In experiments on undoped CdSiP2 (I-42d), the band gap is 2.2 eV.
Q: What does vdW-DF-cx give for W incorporated on the Cd sublattice in CdSiP$_2$ chalcopyrite (1/8 substitution)?
A: The calculated width of the largest electronic gap close to E$_F$ is 0.578 eV and the calculated HOMO-LUMO energy gap ΔE$_{HL}$ is 0.223 eV.

Task: estimate the r2SCANh result for Al2 O7 Si2 [P2$_1$/c].
Answer: calculated width of the largest electronic gap close to E$_F$ 6.892 eV and calculated HOMO-LUMO energy gap ΔE$_{HL}$ 6.892 eV

Task: estimate the GW (G0W0 from HSE06) result for Ga incorporated on the Si sublattice in orthorhombic Bi$_2$SiO$_5$ [Cmc2$_1$] (1/4 substitution).
Answer: calculated width of the largest electronic gap close to E$_F$ 2.398 eV and calculated HOMO-LUMO energy gap ΔE$_{HL}$ 1.953 eV

Q: What does HSE06+D3(BJ) give for In2GaSe2S [P3m1]?
A: The calculated width of the largest electronic gap close to E$_F$ is 1.362 eV and the calculated HOMO-LUMO energy gap ΔE$_{HL}$ is 1.362 eV.

Task: estimate the TASK result for O8 Si1 Sn6 [I$\bar{4}$m2].
Answer: calculated width of the largest electronic gap close to E$_F$ 2.655 eV and calculated HOMO-LUMO energy gap ΔE$_{HL}$ 2.655 eV

Task: estimate the DD-r2SCANH result for the magnesium carbide MgC$_2$ [P4$_2$/mnm].
Answer: calculated width of the largest electronic gap close to E$_F$ 4.820 eV and calculated HOMO-LUMO energy gap ΔE$_{HL}$ 4.820 eV

When undoped InN (zincblende, F-43m) is measured, the band gap is 0.61 eV (direct).
Task: estimate the PBE0 result for Sb incorporated on the In sublattice in cubic InN (1/16 substitution).
Answer: calculated width of the largest electronic gap close to E$_F$ 0.780 eV and calculated HOMO-LUMO energy gap ΔE$_{HL}$ 0.780 eV

Experiment gives undoped In2Ge2O7 (C2/m) a band gap of 4.43 eV.
Task: estimate the HISS result for Ni incorporated on the In sublattice in pyrochlore In$_2$Ge$_2$O$_7$ (1/8 substitution) (remark: doubtful).
Answer: calculated width of the largest electronic gap close to E$_F$ 1.614 eV

Experimentally, undoped TiO2 (anatase, I41/amd) has a band gap of 3.25 eV.
Task: estimate the r2SCAN50 result for Fe substituting for Ti in baddeleyite-type TiO2 [P21/c] (1 in 16).
Answer: calculated width of the largest electronic gap close to E$_F$ 4.263 eV, calculated HOMO-LUMO energy gap ΔE$_{HL}$ 4.263 eV, total spin magnetic moment of the cell 4 μ_B and largest atomic spin magnetic moment 3.902 μ_B

Task: estimate the PBE0 result for TlHgAsS3 [Cmce].
Answer: calculated width of the largest electronic gap close to E$_F$ 3.109 eV and calculated HOMO-LUMO energy gap ΔE$_{HL}$ 3.109 eV

Task: estimate the HSE06 result for Co incorporated on the Ta sublattice in gadolinium tantalum oxide GdTaO$_4$ [P2/c] (1/4 substitution) (remark: doubtful).
Answer: calculated width of the largest electronic gap close to E$_F$ 2.000 eV

Task: estimate the r2SCAN result for Au1 La1 S1 Sr1 Te2 [Cmcm] (remark: doubtful: a reported test of magnetic order or of stability may not show what is said of it).
Answer: calculated width of the largest electronic gap close to E$_F$ 1.090 eV

Task: estimate the HSE06 result for a neutral Se-site vacancy (next to 4 Mg) in magnesium cadmium zinc selenide Mg$_2$CdZn$_2$Se$_5$ [P1] (30-site supercell).
Answer: calculated width of the largest electronic gap close to E$_F$ 1.925 eV and calculated HOMO-LUMO energy gap ΔE$_{HL}$ 1.925 eV

Q: What does DD-RSH-CAM give for a neutral S vacancy (next to 4 Zn) in Cd2Zn3S3Se2 [Cm] (30-atom cell)?
A: The calculated width of the largest electronic gap close to E$_F$ is 2.006 eV and the calculated HOMO-LUMO energy gap ΔE$_{HL}$ is 2.006 eV.

As measured, YNbO4 (C2/c) has a band gap of 4.1 eV (powder, absorption edge and luminescence excitation).
Q: What does RS-DDH give for fergusonite YNbO$_4$ [C2/c]?
A: The calculated width of the largest electronic gap close to E$_F$ is 5.776 eV and the calculated HOMO-LUMO energy gap ΔE$_{HL}$ is 5.776 eV.

Task: estimate the RS-DDH result for Bi incorporated on the Sb sublattice in Cl6 K2 Sb1 Tl1 [R3] (1/4 substitution).
Answer: calculated width of the largest electronic gap close to E$_F$ 4.410 eV and calculated HOMO-LUMO energy gap ΔE$_{HL}$ 4.410 eV

Task: estimate the r2SCAN+rVV10 result for the calcium copper oxide CaCu$_3$O$_4$ [Cmmm].
Answer: calculated width of the largest electronic gap close to E$_F$ 0.404 eV and calculated HOMO-LUMO energy gap ΔE$_{HL}$ 0.404 eV

Q: What does PBEsol give for P substituting for O (next to 3 Zr) in PbZrO3 [P21/c] (1 in 24)?
A: The calculated width of the largest electronic gap close to E$_F$ is 1.474 eV and the calculated HOMO-LUMO energy gap ΔE$_{HL}$ is 0.332 eV.

Q: What does r2SCAN+rVV10 give for CrV2MoO6 [R3] (remark: not the ground state; doubtful)?
A: The calculated width of the largest electronic gap close to E$_F$ is 0.381 eV and the calculated HOMO-LUMO energy gap ΔE$_{HL}$ is 0.110 eV.

Q: What does DD-r2SCANH give for At3 Cd1 [C2]?
A: The calculated width of the largest electronic gap close to E$_F$ is 2.782 eV and the calculated HOMO-LUMO energy gap ΔE$_{HL}$ is 2.782 eV.

Task: estimate the HSE06+D3(BJ) result for a neutral Cl-site vacancy in Cl6 In1 Sb1 [P312] (24-site supercell) (remark: doubtful).
Answer: calculated width of the largest electronic gap close to E$_F$ 1.296 eV

Q: What does r2SCAN give for B1 Ba4 O7 [P1] (intermediate pair)?
A: The calculated width of the largest electronic gap close to E$_F$ is 2.415 eV and the calculated HOMO-LUMO energy gap ΔE$_{HL}$ is 0.212 eV.

Q: What does r2SCAN+rVV10 give for a neutral As-on-Ga antisite (site 4 of 6) in Ga6NPAs4 [Cm] (36-atom cell)?
A: The calculated width of the largest electronic gap close to E$_F$ is 0.821 eV and the calculated HOMO-LUMO energy gap ΔE$_{HL}$ is 0.821 eV.

Q: What does WC give for Re incorporated on the In sublattice in orthorhombic LaInO$_3$ [Pnma] (25% Re-doped)?
A: The calculated width of the largest electronic gap close to E$_F$ is 2.117 eV and the calculated HOMO-LUMO energy gap ΔE$_{HL}$ is 0.219 eV.